monoclinic Mn$_{2}$CuNaO$_{6}$ (Cm)
functional: r²SCAN+rVV10
volume: 11.7 Å3/atom

monoclinic Sn$_{3}$Ge$_{2}$O$_{10}$ (P2$_{1}$/c)
functional: r²SCAN
volume: 10.8 Å3/atom

trigonal CuAsCl (P-3m1)
functional: r²SCAN+rVV10
volume: 20.7 Å3/atom

orthorhombic MgNa$_{6}$SeS$_{3}$ (Cmc2$_{1}$)
functional: r²SCAN
volume: 22.9 Å3/atom

tetragonal BePt$_{2}$Mn (I4/mmm)
functional: r²SCAN
volume: 13.3 Å3/atom

tetragonal MgCN$_{2}$ (magnesium cyanamide) (I-4m2)
functional: r²SCANh
volume: 13.9 Å3/atom

NbBeGe (Pnma)
functional: r²SCAN
volume: 13.4 Å3/atom

monoclinic IrOs$_{3}$W (P2$_{1}$/m)
functional: r²SCAN
volume: 14.4 Å3/atom

orthorhombic Y$_{2}$TeSe$_{2}$ (Immm)
functional: HSE06
volume: 32.2 Å3/atom

triclinic SBrF$_{6}$B (P-1)
functional: r²SCAN+D4
volume: 16.4 Å3/atom

hexagonal CdS (cadmium sulfide) (P6$_{3}$/mmc)
functional: PBE
volume: 21.1 Å3/atom
expt.: CdS (F-43m): volume = 24.81 Å³/atom (diffraction)

orthorhombic Ca$_{9}$Ge (Cmcm)
functional: PBE
volume: 38.8 Å3/atom

CsNbI4Cl2 (C2/m)
functional: HSEsol
volume: 39.5 Å3/atom

tetragonal Pt$_{3}$PdGd$_{2}$Ge$_{4}$ (P-4m2)
functional: r²SCAN
volume: 18.6 Å3/atom

cubic Sn$_{4}$Ni$_{4}$VTi$_{3}$ (P-43m)
functional: r²SCAN
volume: 17.1 Å3/atom

rhombohedral Cu$_{6}$GeTe$_{2}$ (R-3m)
functional: rev-vdW-DF2
volume: 17.0 Å3/atom